Computed values

Ag2HgGeS4 (space group Pc) by DD-RSH-CAM → computed band gap by DD-RSH-CAM 1.95 eV
Ga3BN4 (space group Cm, No. 8) by DD-RSH-CAM → computed band gap by DD-RSH-CAM 4.07 eV
Tb(SeO3)Cl (space group Pnma, No. 62) by DD-RSH-CAM (remark: 4f levels left out) → computed band gap by DD-RSH-CAM 7.78 eV
AgCd2AlS4 (space group I-42m) by DD-RSH-CAM → computed band gap by DD-RSH-CAM 3.14 eV
CaB2C6 (space group Fmm2, No. 42) by DD-RSH-CAM → computed band gap by DD-RSH-CAM 1.13 eV
ordered MgSe0.5S0.5 (space group R-3m, No. 166) by DD-RSH-CAM → computed band gap by DD-RSH-CAM 3.40 eV
Ag2SnSeS2 (space group Cmc21, No. 36) by DD-RSH-CAM → computed band gap by DD-RSH-CAM 1.48 eV
Rb2LiYF6 (space group Fm-3m, No. 225) by DD-RSH-CAM → computed band gap by DD-RSH-CAM 13.40 eV
AlSb (space group F-43m) by DD-RSH-CAM → computed band gap by DD-RSH-CAM 1.80 eV [experimental value: band gap = 1.62 eV (zincblende)]
P2Te2O9 (space group Cc) by DD-RSH-CAM → computed band gap by DD-RSH-CAM 6.53 eV [experimental value: band gap = 4.3 eV]
Bi2GeTe4 (space group R-3m) by DD-RSH-CAM → computed band gap by DD-RSH-CAM 0.59 eV [experimental value: band gap = 0.19 eV (trigonal)]
strontianite (SrCO3) (space group Pnma, No. 62) by DD-RSH-CAM → computed band gap by DD-RSH-CAM 9.39 eV
BeHgSi2P4 (space group I-4) by DD-RSH-CAM → computed band gap by DD-RSH-CAM 1.88 eV
CuGa5Se8 (space group P-42m) by DD-RSH-CAM → computed band gap by DD-RSH-CAM 1.92 eV
BiSb7Te12 (space group C2/m, No. 12) by DD-RSH-CAM → computed band gap by DD-RSH-CAM 0.39 eV
Y3AlO6 (space group Cmc21, No. 36) by DD-RSH-CAM → computed band gap by DD-RSH-CAM 7.54 eV
ordered Ba1.5Sr0.5NF (space group Cm, No. 8), atoms: as cut by DD-RSH-CAM → computed band gap by DD-RSH-CAM 2.95 eV
X2-Sc2SiO5 (space group C2/c) by DD-RSH-CAM → computed band gap by DD-RSH-CAM 8.38 eV
ZrS3 (space group P21/m, No. 11) by DD-RSH-CAM → computed band gap by DD-RSH-CAM 2.27 eV [experimental value: optical gap = 2.17 eV (monoclinic, single crystal, optical transmission)]
orthorhombic GeTe by DD-RSH-CAM → computed band gap by DD-RSH-CAM 0.27 eV [experimental value: GeTe (amorphous): optical gap = 0.5 eV (300 K, photon energy where absorption coefficient is 100 cm-1, optical absorption)]
rhombohedral Al4C3 (space group R-3m) by DD-RSH-CAM → computed band gap by DD-RSH-CAM 2.32 eV [experimental value: band gap = 3.0 eV (approximate value)]
AgMg2GaSe4 (space group I-42m, No. 121), atoms: as cut, against: ZnSe by DD-RSH-CAM → computed band gap by DD-RSH-CAM 3.18 eV
Ag2SnTe2S (space group Cmc21, No. 36) by DD-RSH-CAM → computed band gap by DD-RSH-CAM 0.84 eV
HgCd2Se2S (space group Cmc21) by DD-RSH-CAM → computed band gap by DD-RSH-CAM 1.59 eV